| Crystal | Space group | Case | measured | Functional | Remark | ΔEf [eV atom⁻¹] |
|---|---|---|---|---|---|---|
| NbMoN2 | No. 194 | - | - | r2SCAN meta-GGA | - | -0.93 |
| TaNbB4 | P6/mmm | 2 + 2 superlattice | - | PET-OMAD-S (machine-learned potential) | - | -0.75 |
| BaCuAs | No. 194 | - | - | vdW-DF2 | doubtful: it includes the strain energy of another functional's geometry | -0.83 |
| HfZrCoNi | No. 38 | - | - | r2SCAN meta-GGA | - | -0.37 |
| FeCoNi2 | No. 25 | - | - | PET-OMat-S (machine-learned potential) | - | -0.06 |
| Zr4MnFe3 | No. 123 | - | - | MACE-MPA-0 (machine-learned potential) | - | -0.16 |
| ordered Nb3Te0.5S0.5 | No. 147 | 3 + 3 superlattice | - | GGA-PBEsol | - | -0.24 |
| Cu3Ag3In2 | No. 166 | 2 + 2 superlattice | - | DFT-LDA | doubtful: it includes the strain energy of another functional's geometry | 0.07 |
| Zr3Sn | No. 194 | - | - | GGA-PBEsol | - | -0.42 |
| CrMoAs4 | No. 187 | 1 + 1 superlattice | - | DFT-LDA | - | -0.10 |
| TaNbS | No. 11 | 2 + 2 superlattice | - | r²SCAN+D3(BJ) | - | -0.79 |
| YLu | No. 164 | 2 + 2 superlattice | - | MACE-MPA-0 (machine-learned potential) | - | 0.01 |
| LaRuGe | P4/nmm | - | - | GGA-PBEsol | - | -0.69 |
| dinickel boride | No. 140 | - | formation enthalpy = -63.8 kJ/mol (tetragonal, 298 K) | r2SCAN meta-GGA | - | -0.29 |
| silver thiogallate | No. 156 | - | AgGaS2 (I-42d): formation enthalpy = -302.8 kJ/mol (298 K, EMF) | RPA@r²SCAN | - | -0.57 |
| InGaAsSb | No. 17 | - | - | GGA-PBEsol | - | -0.13 |
| barium disilicide | No. 191 | - | BaSi2 (Pnma): formation enthalpy = -140 kJ/mol (powder, Knudsen effusion vapour pressures) | optPBE-vdW | - | -0.35 |
| BaNiS3 | No. 194 | - | - | r2SCAN meta-GGA | - | -1.14 |
| Sc3InS6 | R3 | - | - | r2SCAN meta-GGA | - | -1.81 |
| D0a TiCu3 | - | - | - | MS0 | doubtful: it includes the strain energy of another functional's geometry | -0.15 |
| Nb2PB | P63/mmc | - | - | PET-OMat-S (machine-learned potential) | - | -0.80 |
| AgAsS | No. 62 | - | - | PET-OMAD-S (machine-learned potential) | - | -0.05 |
| LaCePt8 | P4/nmm | 2 + 2 superlattice | - | LDA+SOC | - | -0.47 |
| ZrTiTa2Co2 | Cmmm | 1 + 1 superlattice | - | GGA-PBEsol | - | -0.25 |